Relaxed structures from a DFT study of As on O's site in BeO (P63mc)

They can include metastable forms and reference structures, such as a clean host or a free molecule. Learned potentials proposed many of the starting structures, and made any amorphous part.

A periodic cell (AsBe52O51, charge +7), relaxed in r2SCAN with forces of up to 0.31 eV/Å left:
104
Lattice="6.7271 6.991 0 -2.6908 9.3213 0 4.0363 2.3303 8.741" pbc="T T T"
Be 5.386 6.163 0.019
Be 1.367 8.499 0.015
Be 4.039 8.504 0.022
Be 2.691 10.841 0.019
Be 1.394 13.192 0.011
Be -1.24 9.949 1.49
O -1.314 8.431 1.634
O 0.017 10.846 1.647
O 1.476 3.891 1.674
O 0.024 6.119 1.707
O 2.753 6.202 1.669
O 5.382 6.16 1.688
O 1.357 8.499 1.672
O 4.074 8.523 1.684
As 6.759 9.954 1.722
O 2.685 10.838 1.678
O 5.309 10.878 1.681
O 1.369 13.171 1.687
O 4.016 13.19 1.662
O 6.794 8.293 1.893
Be 1.452 5.552 2.11
Be 5.314 12.552 2.111
Be 2.849 3.008 2.22
Be 4.068 5.386 2.194
Be 0.033 7.752 2.191
Be 2.7 7.754 2.191
Be 1.353 10.037 2.182
Be 3.901 10.009 2.244
Be 2.705 12.385 2.184
Be 4.034 14.743 2.181
Be 5.277 7.625 2.254
Be 6.714 11.674 3.529
O 6.773 10.126 3.711
O 1.341 10.066 3.846
O 2.769 3.049 3.877
O 1.305 5.37 3.857
O 4.047 5.396 3.941
O 2.662 7.725 3.851
O 5.351 7.75 3.88
O -0.006 7.78 3.859
O 3.996 10.045 3.868
O 2.723 12.39 3.879
O 5.423 12.375 3.855
O 4.059 14.746 3.854
Be 4.123 3.855 4.338
Be 2.725 6.238 4.393
Be 5.431 6.215 4.397
Be 1.358 8.546 4.416
Be 3.956 8.489 4.426
Be 2.679 10.827 4.409
Be 3.983 13.212 4.416
Be 1.572 3.8 4.514
Be 6.378 8.709 4.495
Be 0.328 10.975 4.528
Be 5.38 15.215 4.506
Be 5.044 10.922 4.56
Be 6.827 13.386 4.561
O 2.692 6.182 6.038
O 1.356 8.517 6.04
O 4.04 8.505 6.041
O 6.738 8.545 5.972
O 9.421 8.508 6.016
O 2.701 10.839 6.048
O 5.379 10.843 6.05
O 8.085 10.839 6.037
O 4.069 13.172 6.031
O 5.393 15.516 6.014
O 5.406 6.191 6.055
O 6.752 13.2 6.075
O 4.069 3.861 6.239
Be 4.053 5.437 6.151
Be 8.077 7.732 6.563
Be 2.692 7.764 6.571
Be 5.377 7.753 6.571
Be 1.361 10.038 6.601
Be 4.032 10.03 6.614
Be 9.347 10.012 6.61
Be 6.73 10.082 6.612
Be 2.798 12.343 6.561
Be 5.416 12.408 6.613
Be 8.076 12.394 6.6
Be 4.067 14.724 6.572
Be 6.763 14.762 6.636
Be 4.045 3.789 8.097
O 6.77 5.404 8.196
O 2.704 7.739 8.224
O 5.413 7.743 8.21
O 8.085 7.733 8.2
O 4.064 10.029 8.225
O 9.41 10.044 8.218
O 6.748 10.068 8.219
O 5.412 12.384 8.22
O 8.082 12.384 8.218
O 6.741 14.724 8.241
O 8.069 17.047 8.216
O 2.737 12.367 8.32
O 4.061 5.357 8.635
Be 5.535 6.248 8.588
Be 9.307 13.237 8.606
Be 4.062 8.5 8.714
Be 6.785 8.538 8.729
Be 2.706 10.711 8.698
Be 4.146 13.203 8.698
Be 8.052 15.516 8.737

A periodic cell (AsBe52O51, charge +6, atomic moments summing to 0.9 μB), relaxed in r2SCAN with forces of up to 0.41 eV/Å left:
104
Lattice="6.7271 6.991 0 -2.6908 9.3213 0 4.0363 2.3303 8.741" pbc="T T T"
Be 5.392 6.174 0.032
Be 1.361 8.502 0.021
Be 4.035 8.517 0.03
Be 2.678 10.841 0.021
Be 1.409 13.189 0.011
O 1.629 3.925 1.563
O -1.319 8.462 1.646
Be -1.264 9.991 1.556
O 0.016 10.852 1.648
O 5.13 10.935 1.563
O 0.023 6.109 1.677
O 2.766 6.221 1.667
O 5.394 6.191 1.692
O 1.351 8.499 1.675
O 4.065 8.534 1.687
As 6.736 10.09 1.686
O 2.647 10.84 1.679
O 1.405 13.18 1.682
O 4.012 13.222 1.657
O 6.783 8.378 1.854
Be 1.475 5.518 2.083
Be 5.294 12.52 2.085
Be 2.857 3.031 2.209
Be 4.081 5.4 2.195
Be 0.029 7.74 2.182
Be 5.31 7.675 2.249
Be 2.704 7.759 2.191
Be 1.337 10.039 2.186
Be 3.897 10.034 2.229
Be 2.709 12.39 2.185
Be 4.034 14.755 2.186
Be 6.725 11.56 3.464
O 1.297 5.326 3.824
O -0.003 7.748 3.848
O 2.666 7.715 3.849
O 5.448 12.336 3.827
O 2.745 3.045 3.879
O 4.049 5.395 3.919
O 5.373 7.742 3.887
O 4.016 10.043 3.869
O 1.341 10.056 3.85
O 2.716 12.382 3.874
O 4.064 14.726 3.854
O 6.734 10.125 4.046
Be 4.109 3.855 4.354
Be 2.712 6.212 4.373
Be 5.427 6.2 4.39
Be 1.355 8.527 4.408
Be 3.966 8.485 4.414
Be 2.706 10.822 4.408
Be 4 13.168 4.4
Be 0.335 10.979 4.529
Be 6.794 13.309 4.507
Be 5.389 15.187 4.501
Be 1.509 3.747 4.562
Be 6.396 8.677 4.558
Be 5.177 10.819 4.57
O 2.686 6.178 6.024
O 1.352 8.515 6.032
O 4.042 8.507 6.036
O 6.737 8.511 6.04
O 9.421 8.51 6.021
O 2.696 10.837 6.049
O 4.069 13.164 6.018
O 6.743 13.185 6.048
O 5.4 15.512 6.004
O 5.401 6.182 6.051
O 5.361 10.84 6.104
O 8.104 10.837 6.094
O 4.066 3.861 6.2
Be 4.046 5.437 6.181
Be 5.373 7.744 6.583
Be 8.082 7.724 6.578
Be 2.691 7.763 6.554
Be 1.361 10.04 6.597
Be 4.027 10.037 6.621
Be 9.368 10.021 6.624
Be 6.73 10.079 6.636
Be 2.786 12.349 6.556
Be 5.406 12.397 6.611
Be 8.068 12.391 6.59
Be 4.068 14.715 6.556
Be 6.765 14.744 6.616
Be 4.046 3.807 8.176
O 6.794 5.399 8.169
O 8.097 7.735 8.213
O 2.695 7.759 8.193
O 5.416 7.757 8.203
O 4.052 10.037 8.237
O 6.748 10.072 8.239
O 9.417 10.056 8.232
O 5.404 12.387 8.223
O 8.056 12.386 8.196
O 6.749 14.723 8.228
O 8.071 17.061 8.215
O 2.736 12.384 8.299
O 4.059 5.404 8.594
Be 5.582 6.266 8.606
Be 9.254 13.265 8.617
Be 4.056 8.502 8.712
Be 6.789 8.545 8.737
Be 2.704 10.738 8.709
Be 4.14 13.205 8.703
Be 8.053 15.53 8.731

A periodic cell (AsBe52O51, charge +7), relaxed in HSE06 with forces of up to 0.19 eV/Å left:
104
Lattice="6.7271 6.991 0 -2.6908 9.3213 0 4.0363 2.3303 8.741" pbc="T T T"
Be 5.387 6.163 0.02
Be 1.367 8.5 0.015
Be 4.038 8.504 0.022
Be 2.694 10.843 0.02
Be 1.396 13.193 0.011
Be -1.247 9.954 1.467
O -1.315 8.435 1.628
O 0.016 10.847 1.64
O 1.471 3.884 1.676
O 0.024 6.125 1.704
O 2.75 6.2 1.67
O 5.381 6.162 1.689
O 1.356 8.5 1.669
O 4.071 8.522 1.683
As 6.756 9.955 1.724
O 2.686 10.837 1.677
O 5.32 10.874 1.688
O 1.373 13.17 1.687
O 4.02 13.19 1.663
O 6.793 8.309 1.886
Be 1.447 5.545 2.114
Be 5.319 12.547 2.115
Be 2.853 3.008 2.22
Be 4.067 5.387 2.194
Be 0.031 7.754 2.188
Be 2.698 7.753 2.19
Be 1.352 10.037 2.179
Be 3.901 10.007 2.244
Be 2.708 12.385 2.184
Be 4.035 14.742 2.178
Be 5.28 7.63 2.252
Be 6.71 11.658 3.542
O 6.788 10.117 3.705
O 2.661 7.724 3.849
O 1.342 10.065 3.845
O 2.776 3.05 3.877
O 1.298 5.364 3.854
O 4.049 5.399 3.944
O -0.005 7.777 3.858
O 5.348 7.751 3.877
O 3.993 10.043 3.869
O 2.724 12.389 3.879
O 5.425 12.371 3.856
O 4.06 14.744 3.852
Be 4.123 3.854 4.34
Be 2.725 6.24 4.395
Be 5.433 6.216 4.397
Be 1.358 8.543 4.416
Be 3.955 8.487 4.425
Be 2.675 10.825 4.409
Be 3.979 13.216 4.418
Be 1.573 3.798 4.511
Be 6.368 8.715 4.5
Be 0.333 10.977 4.53
Be 5.381 15.208 4.508
Be 5.024 10.935 4.567
Be 6.828 13.38 4.556
O 2.691 6.182 6.034
O 1.355 8.517 6.04
O 4.039 8.506 6.041
O 6.735 8.547 5.977
O 9.421 8.509 6.017
O 2.701 10.839 6.048
O 8.085 10.838 6.037
O 4.07 13.172 6.031
O 5.394 15.515 6.016
Be 4.055 5.44 6.134
O 5.409 6.193 6.052
O 5.377 10.843 6.05
O 6.752 13.199 6.075
O 4.07 3.862 6.245
Be 8.076 7.734 6.566
Be 2.691 7.763 6.57
Be 5.378 7.755 6.572
Be 1.36 10.039 6.6
Be 4.032 10.03 6.614
Be 9.348 10.012 6.611
Be 6.73 10.081 6.614
Be 2.799 12.342 6.566
Be 5.417 12.408 6.614
Be 8.077 12.394 6.599
Be 4.068 14.727 6.572
Be 6.761 14.76 6.634
Be 4.043 3.794 8.089
O 6.772 5.407 8.195
O 2.704 7.739 8.223
O 5.413 7.744 8.211
O 8.087 7.735 8.201
O 4.063 10.029 8.225
O 9.409 10.045 8.216
O 6.749 10.069 8.222
O 5.414 12.385 8.221
O 8.085 12.385 8.218
O 6.741 14.724 8.241
O 8.068 17.045 8.214
O 2.737 12.369 8.323
O 4.064 5.357 8.64
Be 5.535 6.249 8.594
Be 9.311 13.236 8.614
Be 4.062 8.502 8.717
Be 6.783 8.537 8.732
Be 2.704 10.708 8.7
Be 4.15 13.206 8.702
Be 8.053 15.514 8.739

A periodic cell (AsBe52O51, charge +6, net moment 1 μB), relaxed in HSE06 with forces of up to 0.36 eV/Å left:
104
Lattice="6.7271 6.991 0 -2.6908 9.3213 0 4.0363 2.3303 8.741" pbc="T T T"
Be 5.393 6.175 0.031
Be 1.36 8.503 0.021
Be 4.034 8.517 0.028
Be 2.677 10.843 0.02
Be 1.41 13.19 0.01
Be -1.267 9.994 1.546
O 1.63 3.921 1.56
O -1.32 8.465 1.643
O 0.019 10.851 1.644
O 5.131 10.928 1.56
As 0.014 3.104 1.686
O 0.022 6.111 1.674
O 2.763 6.217 1.665
O 5.396 6.191 1.692
O 1.349 8.498 1.673
O 4.062 8.53 1.685
O 2.648 10.841 1.677
O 1.405 13.181 1.681
O 4.014 13.217 1.655
O 6.782 8.39 1.853
Be 1.469 5.513 2.086
Be 5.298 12.514 2.089
Be 2.859 3.031 2.209
Be 4.081 5.401 2.194
Be 0.027 7.739 2.183
Be 2.701 7.755 2.191
Be 1.341 10.038 2.187
Be 3.895 10.03 2.23
Be 2.709 12.39 2.187
Be 4.036 14.751 2.185
Be 5.311 7.676 2.251
Be 6.725 11.555 3.465
O 1.296 5.324 3.823
O -0.002 7.745 3.85
O 2.665 7.716 3.849
O 5.45 12.334 3.827
O 2.749 3.048 3.881
O 4.051 5.397 3.918
O 5.371 7.742 3.887
O 4.016 10.042 3.87
O 1.345 10.056 3.852
O 2.715 12.382 3.874
O 4.063 14.722 3.854
O 6.733 10.129 4.057
Be 4.11 3.858 4.356
Be 2.712 6.212 4.373
Be 5.427 6.2 4.391
Be 1.355 8.526 4.408
Be 3.966 8.486 4.414
Be 2.707 10.823 4.408
Be 3.999 13.167 4.401
Be 0.346 10.986 4.534
Be 6.794 13.303 4.503
Be 5.389 15.173 4.506
Be 1.508 3.748 4.563
Be 6.382 8.685 4.57
Be 5.178 10.82 4.57
O 2.685 6.179 6.021
O 5.403 6.183 6.049
O 1.351 8.515 6.032
O 4.042 8.508 6.036
O 6.736 8.512 6.046
O 9.424 8.511 6.024
O 2.696 10.838 6.048
O 4.069 13.164 6.018
O 6.742 13.184 6.048
O 5.4 15.511 6.007
O 5.361 10.84 6.105
O 8.103 10.837 6.095
O 4.067 3.861 6.201
Be 4.046 5.438 6.169
Be 5.373 7.744 6.584
Be 8.083 7.725 6.579
Be 2.691 7.763 6.552
Be 1.363 10.04 6.596
Be 4.026 10.038 6.62
Be 9.371 10.023 6.622
Be 6.73 10.08 6.638
Be 2.785 12.351 6.556
Be 5.405 12.397 6.61
Be 8.068 12.392 6.588
Be 4.068 14.716 6.555
Be 6.764 14.742 6.614
Be 4.046 3.811 8.177
O 6.796 5.4 8.168
O 8.098 7.736 8.213
O 2.694 7.759 8.192
O 5.415 7.757 8.204
O 4.052 10.038 8.236
O 6.747 10.073 8.242
O 9.418 10.057 8.229
O 5.403 12.387 8.222
O 8.053 12.386 8.194
O 6.75 14.723 8.227
O 8.071 17.061 8.214
O 2.734 12.385 8.296
O 4.058 5.406 8.607
Be 5.583 6.265 8.607
Be 9.252 13.264 8.617
Be 4.055 8.503 8.713
Be 6.787 8.544 8.736
Be 2.704 10.74 8.709
Be 4.138 13.204 8.702
Be 8.055 15.529 8.731

A periodic cell (AsBe52O51, charge +7), relaxed in DD-RSH-CAM with forces of up to 0.39 eV/Å left:
104
Lattice="6.7271 6.991 0 -2.6908 9.3213 0 4.0363 2.3303 8.741" pbc="T T T"
Be 5.389 6.165 0.014
Be 1.366 8.502 0.013
Be 4.038 8.502 0.022
Be 2.696 10.842 0.018
Be 1.398 13.195 0.002
Be -1.254 9.96 1.453
O -1.318 8.442 1.622
O 0.019 10.848 1.631
O 1.469 3.881 1.677
O 0.021 6.138 1.692
O 2.736 6.194 1.669
O 5.381 6.163 1.686
O 1.353 8.503 1.669
O 4.064 8.518 1.685
As 6.764 9.955 1.736
O 2.691 10.837 1.677
O 5.336 10.864 1.699
O 1.378 13.171 1.683
O 4.032 13.186 1.665
O 6.789 8.321 1.871
Be 1.428 5.543 2.118
Be 5.333 12.54 2.121
Be 2.857 3.007 2.206
Be 4.063 5.394 2.172
Be 5.283 7.633 2.248
Be 2.691 7.748 2.189
Be 0.026 7.756 2.181
Be 1.353 10.039 2.175
Be 3.901 10.003 2.246
Be 2.718 12.385 2.172
Be 4.037 14.742 2.174
Be 6.699 11.61 3.64
O 6.819 10.09 3.682
O 1.34 10.066 3.849
O 2.8 3.053 3.875
O 1.278 5.348 3.858
O 4.052 5.406 3.94
O 2.657 7.722 3.851
O -0.005 7.77 3.864
O 5.346 7.758 3.876
O 3.979 10.043 3.875
O 5.425 12.347 3.862
O 2.727 12.39 3.877
O 4.062 14.738 3.855
Be 4.133 3.867 4.28
Be 2.735 6.245 4.396
Be 5.437 6.224 4.393
Be 1.356 8.543 4.417
Be 3.95 8.486 4.426
Be 2.662 10.823 4.405
Be 3.967 13.225 4.421
Be 1.61 3.796 4.516
Be 6.361 8.721 4.5
Be 0.346 10.985 4.537
Be 5.383 15.191 4.515
Be 4.947 10.967 4.596
Be 6.846 13.383 4.557
O 2.695 6.179 6.025
O 5.407 6.193 6.042
O 1.356 8.517 6.042
O 4.036 8.508 6.041
O 9.426 8.516 6.018
O 6.727 8.553 5.977
O 2.701 10.844 6.045
O 5.37 10.847 6.049
O 8.092 10.836 6.032
O 4.067 13.172 6.03
O 5.394 15.512 6.017
Be 4.058 5.434 6.129
O 6.756 13.199 6.074
O 4.073 3.871 6.282
Be 8.077 7.735 6.561
Be 2.693 7.76 6.57
Be 5.373 7.753 6.569
Be 1.362 10.038 6.601
Be 4.026 10.027 6.62
Be 9.355 10.017 6.618
Be 6.729 10.082 6.61
Be 2.791 12.349 6.565
Be 5.417 12.413 6.616
Be 8.083 12.395 6.598
Be 4.064 14.73 6.571
Be 6.764 14.76 6.636
Be 4.043 3.797 8.099
O 6.77 5.41 8.193
O 2.706 7.731 8.221
O 5.41 7.739 8.207
O 8.086 7.738 8.197
O 4.06 10.03 8.222
O 9.408 10.045 8.215
O 6.746 10.07 8.217
O 5.415 12.39 8.218
O 8.089 12.386 8.217
O 6.744 14.725 8.241
O 8.071 17.042 8.212
O 2.737 12.37 8.33
Be 5.534 6.247 8.599
Be 9.315 13.232 8.624
O 4.066 5.357 8.662
Be 4.06 8.503 8.717
Be 6.778 8.537 8.725
Be 2.704 10.708 8.701
Be 4.15 13.208 8.698
Be 8.059 15.512 8.738

A periodic cell (AsBe52O51, charge +6, net moment 1 μB), relaxed in DD-RSH-CAM with forces of up to 0.23 eV/Å left:
104
Lattice="6.7271 6.991 0 -2.6908 9.3213 0 4.0363 2.3303 8.741" pbc="T T T"
Be 5.396 6.177 0.028
Be 1.357 8.505 0.021
Be 4.034 8.517 0.026
Be 2.674 10.843 0.017
Be 1.413 13.191 0.005
Be -1.271 10.007 1.546
O 1.62 3.915 1.557
O -1.323 8.479 1.64
O 0.022 10.852 1.637
O 5.147 10.914 1.555
As 0.022 3.114 1.662
O 0.019 6.118 1.665
O 2.756 6.213 1.665
O 5.397 6.195 1.694
O 1.346 8.501 1.675
O 4.06 8.528 1.686
O 2.654 10.84 1.677
O 1.404 13.18 1.681
O 4.021 13.214 1.656
O 6.783 8.424 1.861
Be 1.461 5.517 2.088
Be 5.304 12.513 2.092
Be 2.859 3.03 2.203
Be 4.08 5.405 2.185
Be 0.023 7.744 2.18
Be 2.698 7.754 2.19
Be 1.344 10.04 2.186
Be 3.896 10.027 2.23
Be 2.711 12.391 2.182
Be 4.038 14.751 2.183
Be 5.312 7.681 2.255
Be 6.725 11.525 3.486
O 1.285 5.311 3.817
O 2.664 7.716 3.849
O 5.46 12.319 3.821
O 2.753 3.047 3.885
O 4.053 5.4 3.923
O -0.003 7.734 3.855
O 5.371 7.747 3.891
O 4.018 10.043 3.874
O 1.348 10.06 3.857
O 2.715 12.382 3.873
O 4.066 14.715 3.857
O 6.73 10.123 4.087
Be 4.11 3.859 4.333
Be 2.716 6.218 4.371
Be 5.434 6.204 4.388
Be 1.352 8.525 4.409
Be 3.962 8.487 4.415
Be 2.71 10.821 4.408
Be 3.99 13.167 4.404
Be 0.358 10.99 4.54
Be 6.797 13.29 4.497
Be 5.391 15.157 4.513
Be 1.507 3.735 4.573
Be 6.374 8.687 4.586
Be 5.18 10.815 4.578
O 2.686 6.177 6.01
O 5.401 6.182 6.041
O 1.352 8.515 6.033
O 4.04 8.508 6.036
O 9.428 8.515 6.026
O 2.696 10.84 6.048
O 4.066 13.163 6.016
O 6.743 13.182 6.043
O 5.4 15.505 6.008
Be 4.046 5.435 6.136
O 6.729 8.509 6.057
O 5.355 10.841 6.11
O 8.109 10.835 6.1
O 4.067 3.865 6.205
Be 2.692 7.762 6.549
Be 5.368 7.741 6.587
Be 8.084 7.725 6.58
Be 1.364 10.04 6.597
Be 4.024 10.04 6.622
Be 9.376 10.026 6.625
Be 6.728 10.08 6.641
Be 2.78 12.353 6.551
Be 5.404 12.396 6.609
Be 8.069 12.39 6.585
Be 4.067 14.715 6.554
Be 6.767 14.739 6.612
Be 4.046 3.813 8.184
O 6.795 5.403 8.165
O 8.1 7.738 8.214
O 2.692 7.755 8.189
O 5.414 7.752 8.205
O 4.048 10.039 8.235
O 6.746 10.075 8.243
O 9.422 10.06 8.227
O 5.401 12.391 8.221
O 8.051 12.389 8.191
O 6.751 14.724 8.226
O 8.074 17.06 8.215
O 2.73 12.389 8.298
O 4.056 5.409 8.617
Be 5.592 6.268 8.611
Be 9.241 13.268 8.617
Be 4.054 8.506 8.712
Be 6.786 8.546 8.734
Be 2.703 10.742 8.71
Be 4.138 13.206 8.698
Be 8.056 15.529 8.73
